{"compound": "wurtzite ZnS", "space_group": "P63mc, #186", "method": "GGA-PBEsol", "mass density [g/cm³]": 4.203, "mean distance to the closest neighbouring atom [Å]": 2.320, "unit-cell edge length a [Å]": 3.783, "c-axis lattice parameter [Å]": 6.211, "average Zn-site bond length (4 nearest neighbors) [Å]": 2.321, "measured": "density = 4.09 g/cm³ (wurtzite 2H, X-ray density), a = 3.822, c = 6.26 Å (wurtzite, 300 K)"}
{"compound": "CsCl-type CsI", "space_group": "Pm-3m", "system": "-3.6% biaxial strain in the (110) plane", "method": "GW (G₀W₀@LDA)", "calculated E_g^dir [eV]": 5.580, "measured": "unstrained CsI (Pm-3m): optical gap = 5.88 eV (9 K, three-photon spectroscopy)"}
{"compound": "wurtzite AlSb", "space_group": "P63mc", "system": "-1.2% biaxial strain in the (11-20) plane", "method": "GGA-PBE", "softest optical mode frequency at q = 0 (negative if unstable) [cm⁻¹]": 44.28}
{"compound": "α-MoSi2", "method": "r²SCAN", "remark": "without LO-TO splitting", "maximum zone-center phonon frequency (no LO-TO splitting) [cm⁻¹]": 442, "measured": "highest zone-centre phonon = 440 cm⁻¹ (Raman scattering)"}
{"compound": "rutile TiO2", "space_group": "P42/mnm", "method": "GGA-PBEsol", "remark": "doubtful", "m_e* [m0]": 0.85, "measured": "TiO2 (anatase, I41/amd): electron mass = 1 m_e (single crystal)"}
{"compound": "calcite-type GaBO3", "space_group": "R-3c", "method": "HSE", "calculated VBM–CBM gap [eV]": 5.73}
{"compound": "InScO3", "space_group": "P3m1", "method": "GGA-PBE", "formation energy [eV per atom]": -2.43}
{"compound": "Si2GeSn", "space_group": "P3m1", "system": "+1.5% uniaxial strain along [11-20]", "method": "DFT-LDA", "atomic volume [Å^3/atom]": 23.7}
{"compound": "HgCd3S4", "space_group": "Pm", "system": "at 4.5 GPa", "method": "GGA-PBE", "m_e* [m0]": 0.10}
{"compound": "La3LuO6", "space_group": "Cm, #8", "method": "r²SCAN+rVV10", "m_e* [m0]": 1.42}
{"compound": "SnGeSi10", "space_group": "Cm", "system": "-1% biaxial strain in the (100) plane", "method": "GGA-PBEsol", "directional harmonic mean hole mass ⟨1/m_h*⟩⁻¹ [m0]": 0.201}
{"compound": "bcc Ag", "method": "PW91", "electronic DOS in a window of about ±0.2 eV centered on the Fermi energy [states/eV per atom]": 0.288, "Fermi-surface average of v_F [10⁵ m/s]": 13.72}
{"compound": "In3GaO6", "space_group": "R32", "system": "+2.25% biaxial strain in the (10-10) plane", "method": "rSCAN", "remark": "doubtful", "directional harmonic mean hole mass ⟨1/m_h*⟩⁻¹ [m0]": 1.488}
{"compound": "Sr2AlNbO6", "space_group": "P4/mmm, #123", "system": "lattice parameters set to Sr2RuNbO6 values", "method": "GGA-PBE", "calculated E_g^dir [eV]": 1.206}
{"compound": "InGa3As4", "space_group": "P3m1, #156", "method": "GGA-PBE", "remark": "doubtful", "arithmetic mean of the Voigt and Reuss shear moduli [GPa]": 31.87, "Young's modulus (Voigt–Reuss–Hill average) [GPa]": 80.42, "C11 [GPa]": 99.20, "C12 [GPa]": 41.11, "C13 [GPa]": 24.66, "C33 [GPa]": 127.1}
{"compound": "CaTaNb2O6", "space_group": "Amm2, #38", "method": "GGA-PBE", "formation energy [eV per atom]": -2.28}
{"compound": "In3P2As", "space_group": "P3m1, #156", "method": "PBE+D3(BJ)", "C33 [GPa]": 114.9, "C44 [GPa]": 25.30, "ν_VRH": 0.293, "Vickers hardness predicted by an empirical model [GPa]": 4.405, "longitudinal sound speed in the polycrystalline material [km s⁻¹]": 4.479, "aggregate shear-wave velocity V_S [km s⁻¹]": 2.422}
{"compound": "PtSeTe", "space_group": "P3m1, #156", "system": "under 2 GPa", "method": "vdW-DF2", "remark": "doubtful: it relaxed to a cell whose proportions differ from the given one's by over 8%; without LO-TO splitting", "maximum zone-center phonon frequency (no LO-TO splitting) [cm⁻¹]": 179}
{"compound": "WMoO6", "space_group": "Pmm2, #25", "system": "uniaxial strain ε = +3% along [100]", "method": "PET-OMat-S (machine-learned potential)", "atomic volume [Å^3/atom]": 14.6}
{"compound": "FePt2Cu", "space_group": "P4/mmm", "method": "GGA-PBEsol", "atomic volume [Å^3/atom]": 13.4}
{"compound": "WMoSe4", "space_group": "P-6m2, #187", "system": "+0.75% equibiaxial strain in (0001)", "method": "PBE+D3(BJ)", "E_strain [meV atom⁻¹]": 1.450, "average in-plane normal stress (+ tensile, − compressive) [GPa]": 1.653}
{"compound": "Na4CrO4", "space_group": "P-1, #2", "method": "PBE+U", "unit-cell edge length a [Å]": 5.751, "cell length b [Å]": 5.768, "c-axis lattice parameter [Å]": 8.736}
{"compound": "PbBr2", "space_group": "P42/mnm, #136", "system": "+1% equibiaxial strain in (001)", "method": "r²SCAN", "directional harmonic mean hole mass ⟨1/m_h*⟩⁻¹ [m0]": 0.801}
{"compound": "CuI-V", "system": "uniaxial strain ε = +1% along [110]", "method": "LDA (VWN)", "calculated VBM–CBM gap [eV]": 1.29, "measured": "unstrained CuI (F-43m): band gap = 3.0 eV"}
{"compound": "TiPdCo2Si4", "space_group": "Pm, #6", "system": "under 8 GPa", "method": "GGA-PBE", "atomic volume [Å^3/atom]": 12.5}
{"compound": "Mg2HfZrO6", "space_group": "P4/mmm", "method": "GGA-PBEsol", "remark": "doubtful", "orientationally averaged electronic relative permittivity ε_r,∞": 5.123, "n_avg (long-wavelength limit, mean over directions)": 2.264}
{"compound": "FeNiB2", "space_group": "Amm2", "system": "-1% uniaxial strain along [010]", "method": "AM05", "net magnetic moment μ [μB per atom]": 0.18}
{"compound": "LaLuO3", "space_group": "P21/m, #11", "method": "GGA-PBE", "remark": "doubtful", "directional harmonic mean hole mass ⟨1/m_h*⟩⁻¹ [m0]": 4.535}
{"compound": "Ru11Pt", "space_group": "Pmm2", "method": "LDA (VWN)", "electronic DOS in a window of about ±0.4 eV centered on the Fermi energy [states/eV per atom]": 0.869}
{"compound": "cubic LaGaO3", "system": "under 2 GPa", "method": "GW (G₀W₀@PBE)", "calculated VBM–CBM gap [eV]": 4.59, "measured": "LaGaO3 (orthorhombic perovskite, Pnma) at ambient pressure: band gap = 4.4 eV"}
{"compound": "GaAl2Sb3", "space_group": "Imm2, #44", "system": "uniaxial strain ε = -1% along [010]", "method": "AM05", "remark": "doubtful", "m_e* [m0]": 0.05}
{"compound": "AuTlCl4", "space_group": "C2/m", "method": "PBE+D3(BJ)", "average Tl-site bond length (6 nearest neighbors) [Å]": 2.658}